crystal, space group, theory, V/N [Å³/atom], measured
Ca2V3O8, C2/m, r²SCAN+U, 12.0, -
MnIn4, Im-3m, r2SCAN, 24.2, -
La2Ni2Ge, Immm, r2SCAN, 20.2, -
CuIn3Sb2Te2, P-4m2, r2SCAN, 32.8, -
Sr3B2N4, Pm-3m, r2SCAN, 16.5, -
τ-Zr2Co21B6, -, r2SCAN, 10.1, volume 10.26 Å³/atom (diffraction)
Ba2HOI, Cmme, r²SCAN+rVV10, 28.0, -
Rb4CuSi2O7, P-1, r²SCAN+U, 18.5, -
rock salt strontium monosulfide, -, r²SCAN+rVV10, 27.2, volume 27.27 Å³/atom (diffraction)
NiPt8, I4/mmm, r2SCAN, 14.9, -
BaZrTe3, Pnma, r²SCAN+rVV10, 33.5, -
CaWO4 (calcium wolframate), P2/c, r2SCAN, 12.7, CaWO4 (I41/a): volume 13.03 Å³/atom (diffraction)
V3AsN, Cmcm, PBEsol, 11.6, -
Ta4BeB3, Amm2, r2SCAN, 11.6, -
Rb3ScF6 (rubidium hexafluoroscandate), Fm-3m, r2SCAN, 19.8, -
La3Co2Sn7, Cmmm, r2SCAN, 24.7, volume 24.28 Å³/atom (diffraction)
YZnGa, P63/mmc, r2SCAN, 20.1, -
CaGaGeH, P3m1, r2SCAN, 17.5, volume 17.90 Å³/atom (diffraction)
LiRhAl2, Fm-3m, r2SCAN, 13.4, volume 13.35 Å³/atom (diffraction)
La2Te5, Cmcm, r²SCAN+rVV10, 32.2, -
Mg2TeSe, P-4m2, r2SCAN, 29.9, -
Co4GaGe3, R3, r2SCAN, 12.2, -
MgCr3VS8, R3m, HSE06, 18.8, -
NaIrS2, R-3m, r2SCAN, 17.8, -